formula & space group & system & theory & remark & result & experiment \\
\hline
CdZn₂O₃ & #9 & point defect V_Cd⁰, periodic cell with 36 atoms & DFT-PBEsol & doubtful: the moment doesn't fit the electron count, so bands are partly filled on this k-mesh & computed largest spacing between adjacent energy levels near the Fermi level 0.384 eV; computed E_gap (HOMO-LUMO) 0.000 eV & - \\
YAP (yttrium orthoaluminate) & - & point defect Cd_Y, on 1 of 8 sublattice sites & HSE12 & - & computed largest spacing between adjacent energy levels near the Fermi level 6.138 eV; computed E_gap (HOMO-LUMO) 0.513 eV; M_tot per cell 1 Bohr magnetons; largest local spin magnetic moment μ_spin 0.351 Bohr magnetons & - \\
Ba₂LuBiO₆ & #148 & point defect Ge_Bi, on 1 of 4 sublattice sites & DFT-r2SCAN & - & computed largest spacing between adjacent energy levels near the Fermi level 2.206 eV; computed E_gap (HOMO-LUMO) 0.000 eV & - \\
Ga₄TiO₈ & #2 & point defect S_O (next to 3 Ga), on 1 of 16 sublattice sites & DFT-HSE06 & - & computed largest spacing between adjacent energy levels near the Fermi level 3.854 eV; computed E_gap (HOMO-LUMO) 3.854 eV & - \\
hafnium tetraiodide & #13 & point defect Zr_Hf, 8.33% Zr doping & HSE06+D3 & - & computed largest spacing between adjacent energy levels near the Fermi level 2.985 eV; computed E_gap (HOMO-LUMO) 2.985 eV & - \\
LaIrAs₂ & #166 & point defect V_Ir⁰, periodic cell with 32 atoms & DFT-r2SCAN & - & computed largest spacing between adjacent energy levels near the Fermi level 0.209 eV; computed E_gap (HOMO-LUMO) 0.000 eV & - \\
magnesium oxalate & #14 & - & DFT-HSE06 & - & computed largest spacing between adjacent energy levels near the Fermi level 5.416 eV; computed E_gap (HOMO-LUMO) 5.416 eV & - \\
barium zirconate & #140 & point defect Y_Ba, on 1 of 8 sublattice sites & DFT-r2SCAN & - & computed largest spacing between adjacent energy levels near the Fermi level 3.946 eV; computed E_gap (HOMO-LUMO) 0.000 eV & undoped BaZrO3 (perovskite, Pm-3m): band gap 5.0 eV (powder, optical spectroscopy) \\
Ag₂HgGeTe₄ & #82 & - & DFT-HSE06 & - & computed largest spacing between adjacent energy levels near the Fermi level 0.520 eV; computed E_gap (HOMO-LUMO) 0.520 eV & - \\
In6AlPAs6 & Imm2 & Si substituting for As (site 3 of 3), 1 in 12 & r²SCANh & doubtful & computed largest spacing between adjacent energy levels near the Fermi level 0.371 eV; M_tot per cell 0.000 Bohr magnetons; largest local spin magnetic moment μ_spin 0.000 Bohr magnetons & - \\
PbGe2Br6 & - & neutral Pb-on-Ge antisite in a sheet, 27-atom cell & HISS & - & computed largest spacing between adjacent energy levels near the Fermi level 3.559 eV; computed E_gap (HOMO-LUMO) 3.559 eV & - \\
chalcopyrite AgGaS2 & I-42d & Mo substituting for Ga, 1 in 10 & GW (G0W0 from r²SCAN) & doubtful & computed largest spacing between adjacent energy levels near the Fermi level 1.153 eV & undoped AgGaS2 (chalcopyrite, I-42d): band gap 2.55 eV \\